Calculated properties

compound	space group	case	measured	functional	V/N [Å³ per atom]
tetragonal AsIrO₄	I4₁md	-	-	vdW-DF-cx	11
orthorhombic AgAl₂Co₄Cu	Cmmm	(001) in-plane biaxial strain of +1.5%	-	DFT-PBEsol	12
BaLuO6I	P312	+1% biaxial strain in the (0001) plane	-	DFT-PBEsol	16
SrMg2Sn2	I4/mmm	-	-	HISS	29
monoclinic YNbO₄ (yttrium niobate)	P2/c	-	YNbO4 (C2/c): volume = 12.36 Å³/atom (diffraction)	DFT-PBEsol	12
orthorhombic Al₂NiTi	Cmcm	-	-	r2SCAN+rVV10	14
cubic CoCuGaTi	F4̄3m	at p = 4 GPa	-	rMS-RPBEl	12
rhombohedral Ge₃Si₅Sn₂	R3m	-	-	rVV10	25
rhombohedral Ba₂Br₃H₃O₃Sr	R3	under uniaxial strain of +2% in the [112̄0] direction	-	optB88-vdW	22
Cu3Au-type Ir₃Nb	-	under uniaxial strain of +2% in the [111] direction	unstrained Ir3Nb (Pm-3m): volume = 14.72 Å³/atom (diffraction)	PET-OMAD-S (machine-learned potential)	15
monoclinic Au₂In₂SSe₄Zn	Cm	-	-	HSE12s+SOC	26
monoclinic Al₄As₆BGa	Cm	-	-	PET-OMat-S+D3(BJ) (machine-learned potential)	21
Nb6Cr	C2/m	-	-	HSE12s	17
orthorhombic AlCa₂Si	Cmcm	-	-	DFT (LDA)	22
cubic Al₂Pd	Fm3̄m	-	-	SCAN+rVV10	17
tetragonal CaPtSiSn₂	I4mm	-	-	LDA+U	22
Ag2HgGeSe4	I-4	-	-	HISS	26
monoclinic AlGa₃InP₅	Cm	-	-	PET-OMat-S (machine-learned potential)	22
tetragonal Cd₂Sb₄SiSn	I4̄2m	-	-	DFT (r2SCAN)	33
tetragonal Co₄Ga₆NiPt	I4/mmm	-	-	hybrid DFT (HSE06)	12
rhombohedral Au₂Ti₃Zr₃	R32	-	-	DFT (r2SCAN)	19
HfNb2Pt	P42/mmc	-	-	DFT-PBEsol	18
trigonal MoTa₃W₂	P3m1	-	-	MS0	16
tetragonal BaCo₂Si₂	I4/mmm	-	-	PET-OMat-S (machine-learned potential)	19